First-principles data

B19 MoIr (space group Pmma), -3% uniaxial strain along [001]
functional: DFT-LDA
remark: without LO-TO splitting
highest phonon wavenumber at q = 0 (without LO–TO splitting): 254 cm^-1

Cu₂MgGeS₂Te₂ (space group Fmm2)
functional: GW (G0W0 from HSE06)
calculated band gap Eg: 1.18 eV

TaFeIrZn (space group F4̄3m)
functional: GGA-PBEsol
lowest zone-center optical phonon frequency (negative if imaginary): 172.3 cm^-1

beta-gallium monosulfide, +2.4% shear deformation between [11̄00] and [0001]
functional: DFT-LDA
calculated minimum direct energy gap: 1.531 eV
lab value: unstrained GaS (P63/mmc): smallest direct gap = 2.8 eV (298 K, approximate one-photon absorption edge)

Sc₂InGaN₄ (space group P2/m)
functional: DSH
calculated minimum direct energy gap: 3.377 eV

K₃In₂I₅ (space group C2/m)
functional: HSEsol
calculated minimum direct energy gap: 3.089 eV

Ti2VMoC4 (space group P2/m)
functional: GGA-PBEsol
DOS near EF (about ±0.2 eV): 0.390 states/eV per atom
Hill shear modulus: 218.8 GPa
Young's modulus (Voigt–Reuss–Hill average): 530.5 GPa
Voigt-Reuss-Hill Poisson ratio ν_VRH: 0.212
speed of sound (longitudinal, polycrystalline): 9.778 km s⁻¹
speed of sound (shear waves, polycrystal): 5.908 km s⁻¹

TlSiS3 (space group P-31m)
functional: r2SCAN+D4
E_form: -0.49 eV/atom

CaLuS₂ (space group P4/mmm)
functional: r²SCAN
E_form: -2.24 eV/atom

MgCo₄Te₂Se₃ (space group P1)
functional: PBEsol+DMFT
long-time d-shell moment in the paramagnet (maximum over sites): 0.439 μ_B
largest unscreened (instantaneous) d-shell local moment: 1.480 μ_B
effective mass enhancement: 1.574

MgZn2SeTe2 (space group Imm2), +2.25% shear strain between [100] and [010]
functional: PET-OMat-S (machine-learned potential)
strain energy per atom: 0.569 meV atom⁻¹
shear stress τ: 0.273 GPa

NbVFe (space group Imma), ε_biax = -2.4% in the (010) plane
functional: PET-OMat-S (machine-learned potential)
cell volume per atom: 13.7 Å³/atom

Ca₄SbTe₂Cl (space group I4/mmm)
functional: GGA-PBEsol
second-order elastic constant C13: 14.26 GPa
second-order elastic constant C33: 64.28 GPa
second-order elastic constant C44: 17.01 GPa
Voigt-Reuss-Hill Poisson ratio ν_VRH: 0.240
speed of sound (longitudinal, polycrystalline): 4.119 km s⁻¹
speed of sound (shear waves, polycrystal): 2.408 km s⁻¹

LiSrSb (space group P6̄m2)
functional: GGA-PBEsol
remark: without LO-TO splitting
highest phonon wavenumber at q = 0 (without LO–TO splitting): 388 cm^-1

Cd6SeS3Te2 (space group C2), +3.6% shear strain between [100] and [010]
functional: HSE
lowest zone-center optical phonon frequency (negative if imaginary): 39.90 cm^-1

NH₄At (space group Imm2), ε_biax = -1% in the (001) plane
functional: r²SCAN
cell volume per atom: 17.1 Å³/atom

rhombohedral elemental antimony (space group R3̄m), ε_biax = +0.5% in the (112̄0) plane
functional: PBEsol+SOC
cell volume per atom: 30.1 Å³/atom
lab value: unstrained Sb (R-3m): volume = 29.99 Å³/atom (78 K, diffraction)

ZrTi3Zn4 (space group P4mm)
functional: WC
calculated band gap Eg: 0.00 eV

PdAgSn4 (space group P4/mmm)
functional: WC
E_form: -0.21 eV/atom

ordered Sn₀.₁₂₅Si₀.₈₇₅ (space group P3m1), ε_biax = +3.6% in the (0001) plane, all other strains zero
functional: GFN1-xTB (tight binding)
strain energy per atom: 28.19 meV atom⁻¹
direction-averaged in-plane stress σip (positive for tension): 4.855 GPa

MoP2 (space group Cmc21), +2% biaxial strain in the (100) plane
functional: vdW-DF3-opt1
cell volume per atom: 15.1 Å³/atom

Ga₃SeS₂ (space group P1̄)
functional: HSE06+D3(BJ)
cell volume per atom: 21.8 Å³/atom

gallium orthoniobate (GaNbO₄) (space group I4̄), +1% uniaxial strain parallel to [110]
functional: evGW0@PBEsol
calculated minimum direct energy gap: 7.320 eV

PtPd (space group I4₁/amd)
functional: SOGGA
in-plane ρλ product: 4.166 10⁻¹⁶ Ω m²
ρλ along the c-axis: 4.789 10⁻¹⁶ Ω m²
relative energy E_rel vs. the CuPt-type polymorph: 14.29 meV atom⁻¹